Simulation summary

At the PET-OMat-S (machine-learned potential) level, thallium lead iodide (TlPbI3) in Pm-3m shows a K0 of 15 GPa.
According to DFT-PBEsol, Ge3Sb2S3Te3 in Cm (under biaxial strain of +1.5% in the (100) plane, other dimensions fixed) has an E_strain of 2.639 meV per atom and a ⟨σ∥⟩ (tension positive) of 1.186 GPa.
According to PBE+D3, In2Al8P5Sb5 in Cm (+4.5% uniaxial strain along [010], other dimensions held) has a conduction-band effective mass of 0.13 m₀.
At the DFT-PBE level, B2SbP in P-4m2 shows a C33 of 250.4 GPa, a C44 of 127.8 GPa, a VRH Poisson's ratio of 0.148, a theoretical Vickers hardness (Hv, empirical model) of 16.99 GPa, a polycrystalline longitudinal elastic wave velocity vl of 7.471 km/s and an aggregate shear-wave velocity VS of 4.803 km/s.
According to r2SCAN+rVV10, AlB5N4P2 in P3m1 has a volume of 12.1 Å³/atom.
According to DFT-PBEsol, spinel MgGa2O4 in Fd-3m (at 1.5 GPa) (remark: without LO-TO splitting) has an ω_max(Γ) of 691 cm⁻¹. Experimentally, MgGa2O4 (alloy, Fd-3m) at ambient pressure has a highest zone-centre phonon of 752.2 cm⁻¹ (Raman).
According to DFT-PBEsol, PbSiGe2 in P3m1 (under 4.5 GPa) has a theoretical bandgap of 0.00 eV.
According to HSE06@PBE, Zn2Cd2Se3Te in Cm ((001) in-plane biaxial strain of -3%) has a theoretical smallest direct gap of 0.982 eV.
According to DFT-PBEsol, stishovite (silica) (under 5 GPa) (remark: without LO-TO splitting) has an ω_max(Γ) of 947 cm⁻¹. Measurements on SiO2 (rutile (stishovite), P42/mnm) at ambient pressure find a highest zone-centre phonon of 967 cm⁻¹ (Raman scattering).
At the DFT-PBEsol level, RuCo2Ni2Si10 in R3m shows a heat of formation of -0.51 eV atom⁻¹.
According to GFN1-xTB (tight binding), wurtzite SiGe in P63mc (-2.4% uniaxial strain along [0001]) (remark: without LO-TO splitting) has an ω_max(Γ) of 346 cm⁻¹. In the lab, Si0.5Ge0.5 (diamond-type random alloy, Fd-3m) shows a highest zone-centre phonon of 490 cm⁻¹ (film, 300 K, Raman scattering).
According to DFT-PBE, Zr2CN in Fmmm has a N(E) within ~0.4 eV of EF of 0.235 states/eV per atom.
According to DFT-PBE, LaYBr3Cl3 in P-6 (+0.75% biaxial strain in the (0001) plane) (remark: doubtful) has a conduction-band effective mass of 3.36 m₀.
At the DFT (r2SCAN) level, Ga2ScAlO6 in P1 (+1.5% biaxial strain in the (100) plane, other dimensions held) shows a harmonic average of the effective mass of holes over crystal directions of 3.549 m₀, an E_strain of 5.611 meV per atom and a ⟨σ∥⟩ (tension positive) of 5.403 GPa.
According to DFT-PBE, Tl3I2Br in P-6m2 has a volume of 42.9 Å³/atom.
At the AM05 level, a sheet of C (remark: without LO-TO splitting) shows an ω_max(Γ) of 1611 cm⁻¹.